Au5In (#155) / DFT (PBEsol) / DOS near EF (about ±0.4 eV): 0.307 states/eV per atom
Ba2AuIn4Ge3 (C222), Sb substituting for Ge (4-fold site), 1 in 9 / DFT (r2SCAN) / unit-cell parameter a: 7.113 Å / unit cell dimension b: 7.128 Å / unit cell dimension c: 10.79 Å / ⟨d⟩ from the doped site to its 4 NNs: 2.976 Å / relative change in mean atomic volume: 1.486 %
Ca2Pt4AgGa3 (#115) / hybrid DFT (HSE06) / DOS near EF (about ±0.4 eV): 0.296 states/eV per atom
davemaoite (monocalcium silicate) (#221), silicon-site rhenium, substituted fraction x = 1/8 / r2SCAN+D3(BJ)-ATM / net μ_spin per cell: 3 μ_B / largest atomic spin magnetic moment: 1.546 μ_B
CsTlBr2 (#166), bromine-site chlorine, substituted fraction x = 1/14 / DFT (r2SCAN) / ΔE_sub: -0.23 eV
ScAuSn, slab cut parallel to the (10-10) plane, ~8 Å thick, indexed on the ordered crystal's axes, outermost Au replaced by Cu / DFT (r2SCAN) / electron work function: 4.42 eV
Ta2WMo8 (#12) / hybrid DFT (HSE06) / DOS near EF (about ±0.4 eV): 0.387 states/eV per atom
FeGeOS (#19) / DFT (PBEsol) / unit-cell parameter a: 4.331 Å / unit cell dimension b: 7.177 Å / unit cell dimension c: 7.432 Å / density: 5.076 g/cm3 / average nearest-neighbor distance: 1.994 Å / closest atom–atom distance: 1.875 Å
ScGeSe (P4/nmm) / r2SCAN+SOC / formation energy per atom: -1.18 eV/atom
(0001) MgIn6Sn2 surface (#164), film thickness 9.9 Å / DFT (PBEsol) / electron work function: 3.81 eV
Zn3S2Se (P3m1), (11-20) surface, 5.8 Å film / DFT (PBEsol) / CBM depth below vacuum: 3.70 eV
(11-20) ZrNb3N4 surface (#187), film thickness 7.5 Å / vdW-DF3-opt1 / DOS near EF (about ±0.2 eV): 0.694 states/eV per atom
gallium monotelluride (#166), 2D sheet, 3L / GAM / calculated band gap: 0.79 eV [observed: GaTe (C2/m): band gap = 1.67 eV (nanostructure, 4 layers, room-temperature photoluminescence peak)]
Ti2Sn (#194), titanium-site bismuth (11-fold site), substituted fraction x = 1/24 / hybrid DFT (HSE06) / DOS near EF (about ±0.4 eV): 0.514 states/eV per atom
(010) BeZnTe2 surface (#33), film thickness 16.5 Å / hybrid DFT (HSE06) / CBM depth below vacuum: 2.91 eV
Zr2Pd2Ag2InAl (#115), neutral indium-on-palladium antisite, 32-atom supercell / DFT (r2SCAN) / DOS near EF (about ±0.4 eV): 0.323 states/eV per atom
Hf2Nb2TiC5 (R3m), Ag substituting for Ti, 1 in 4 / DFT (r2SCAN) / DOS near EF (about ±0.4 eV): 0.324 states/eV per atom
Rb2TeCl6 (I4/m), (101) surface, 5.9 Å film / hybrid DFT (HSE06) / calculated band gap: 3.67 eV [observed: bulk Rb2TeCl6 (Fm-3m): optical gap = 2.38 eV (300 K, diffuse reflectance)]
MgTiTa2O8 (C2) / hybrid DFT (HSE06) / calculated widest band gap in the vicinity of the Fermi level: 4.617 eV / calculated gap between the highest occupied and lowest unoccupied levels: 4.617 eV
RhAg3Zn4 (#123), neutral zinc-on-rhodium antisite, supercell size: 32 atoms, reference: pure elements / MACE-MPA-0 (machine-learned potential) / formation energy E_f: 0.79 eV
Sc3Pt2Al (#71) / hybrid DFT (HSE06) / calculated band gap: 0.00 eV
ThOI2 (#160) / rVV10 / bulk elastic modulus: 43 GPa
(110) rutile vanadium(IV) oxide surface, film thickness 12.8 Å / DFT (PBEsol) / DOS near EF (about ±0.2 eV): 0.376 states/eV per atom / spin polarisation near the Fermi level: 85.36 % / largest atomic spin magnetic moment: 1.007 μ_B
chalcostibite copper antimony disulphide, copper-site gold, substituted fraction x = 1/8 / DD-RSH-CAM / calculated widest band gap in the vicinity of the Fermi level: 1.674 eV / calculated gap between the highest occupied and lowest unoccupied levels: 1.674 eV [observed: CuSbS2 (Pnma): optical gap = 1.4 eV (taken as an indirect edge, at an unstated temperature, by diffuse reflectance, on a powder)]
(100) PdAu2Zn6 surface (#12), film thickness 8.3 Å / PET-MAD-S 1.6 (machine-learned potential) / surface energy γ: 1.15 J/m2
sodium sulfhydrate (#160), sulfur-site antimony, substituted fraction x = 1/12 / vdW-DF-C09 / net μ_spin per cell: 1 μ_B / largest atomic spin magnetic moment: 0.553 μ_B
NbIr2Cu, slab cut parallel to the (100) plane, thickness ≈ 8 Å, indexed as {110} in the underlying tetragonal cell, Pd substituted for the outermost Cu / HSEsol+SOC (remark: doubtful) / DOS near EF (about ±0.2 eV): 0.402 states/eV per atom
AuCu2In4 (#12) / r2SCAN+SOC / DOS near EF (about ±0.2 eV): 0.360 states/eV per atom
HfTaS2Se2 (P-3m1), Cl substituting for Se, 1 in 8 / r2SCAN+D3(BJ) / DOS near EF (about ±0.4 eV): 0.292 states/eV per atom
Na2UTeO7 (#40), sodium-site calcium (8-fold site), substituted fraction x = 1/8 / DFT (r2SCAN) / net μ_spin per cell: 1 μ_B / largest atomic spin magnetic moment: 0.300 μ_B
ScIn3GaN5 (#44) / DFT (PBEsol) / atomic volume: 14.3 Å^3/atom
LaIn2Sn (#123), lanthanum-site strontium, substituted fraction x = 1/8 / hybrid DFT (HSE06) / ΔE_sub: 1.08 eV